Calculated properties

At the HSE06 level, Ir<sub>3</sub>Ga<sub>2</sub>Al in P4/mmm shows a theoretical bandgap energy of 0.0 eV. At the HSE06 level, Sr<sub>3</sub>AlIn<sub>2</sub> in P4/mmm shows a theoretical bandgap energy of 0.0 eV. According to RS-DDH, 4H-GaSe (under uniaxial strain of -2% in the [11-20] direction) has a theoretical bandgap energy of 2.1 eV. Measurements on GaSe (P63mc) find a band gap of 3.0 eV (film, 2 layers, 77 K, scanning tunnelling spectroscopy). According to HLE17, Ga<sub>2</sub>SeTe<sub>2</sub> in Imm2 (+2% (001) biaxial strain) has a theoretical bandgap energy of 1.3 eV. Experimentally, unstrained Ga2SeTe2 (defect zincblende, vacancies without long-range order, F-43m) has a band gap of 1.27 eV (optical transmission and reflectance). At the QSGW level, TiGeO4 in Cmmm shows a theoretical bandgap energy of 4.0 eV. According to HSE06, Sr<sub>2</sub>LaTaO<sub>6</sub> in R-3 has a theoretical bandgap energy of 5.2 eV. At the HISS level, AgAl<sub>4</sub> in I4/mmm shows a theoretical bandgap energy of 0.0 eV. According to WC, YPt<sub>3</sub>P in P4mm has a theoretical bandgap energy of 0.0 eV.